Calculated properties

We ran r2SCAN+rVV10 on the (011̄2) face of As₂Ge₃Pt₄Te₃ (R3) and found that its surface energy σ is 1.31 J/m².
When chalcopyrite MgSb₂Sn (temperature: 600, bands: hse06, carriers: holes, doping: 19) is calculated with r2SCAN's bands fitted to HSE06's (with spin-orbit coupling), the HSE06+SOC band gap of the bands used is 0.85 eV.
We ran DFT-r2SCAN on NbMo2Al (Fm-3m) and found that its Ep,mid/Ep,max of the three principal plasma energies is 1, its flat-surface solar absorptance is 39 %, its luminous transmittance in daylight (10 nm film) is 21 %, its Q_LSP (−ε′/ε″) at 633 nm is 0.00, its R(633 nm) is 54 % and its polarised reflectance contrast ΔR at 633 nm is 0 points.
When the (001) face of cesium aluminum oxide Cs₈AlO₄ (I4̄2m) is calculated with DFT-r2SCAN (remark: perhaps lowered by a distortion), the surface energy σ is 0.05 J/m².
When CuLiPbRh₂SnZr₂ (R3m) (temperature: 600, bands: hse06, carriers: holes, doping: 19) is calculated with AMSET without the carriers' screening of phonons (r2SCAN's bands fitted to HSE06's, with spin-orbit coupling), the Seebeck coefficient calculated with AMSET at 600 K and a hole concentration of 10¹⁹ cm⁻³ is 537 μV/K, the maximum p-type power factor at 600 K from AMSET is 81.4 μW/(cm K²), the AMSET best-axis power factor S²σ at optimal hole doping at 600 K is 91.2 μW/(cm K²), the AMSET p-type PF_best/PF_worst at 600 K and the optimal doping for the best axis is 1.2 and the peak p-type ZT at 600 K with an assumed lattice thermal conductivity is 2.07.
We ran linear response in r2SCAN on the nickel platinum silicide Ni₃PtSi₄ (P2₁/m) and found that its electron-phonon coupling constant λ is 0.29.
When K2TeSe (Pnma) is calculated with HSE06+D3, the theoretical E_gap is 2.23 eV.
We ran r2SCAN+rVV10 on the magnesium hafnium selenide MgHfSe₂ (P6₃/mmc) and found that its volume is 19.6 Å^3/atom.
When arsenic(III) oxide (R3c) is calculated with DFT-r2SCAN, the volume is 15.4 Å^3/atom. Experimentally, As2O3 (P21/c) has a volume of 15.30 Å³/atom (diffraction).
We ran DFT-r2SCAN on Lu2I5Cl (F222) and found that its ΔHf is -1.71 eV atom⁻¹.
When Ti7MnFe16Si8 (I4mm) is calculated with DFT-r2SCAN, the volume is 11.2 Å^3/atom.
When scandium carbodiimide (R3̄c) is calculated with DFT-HSE06, the theoretical E_gap is 4.65 eV.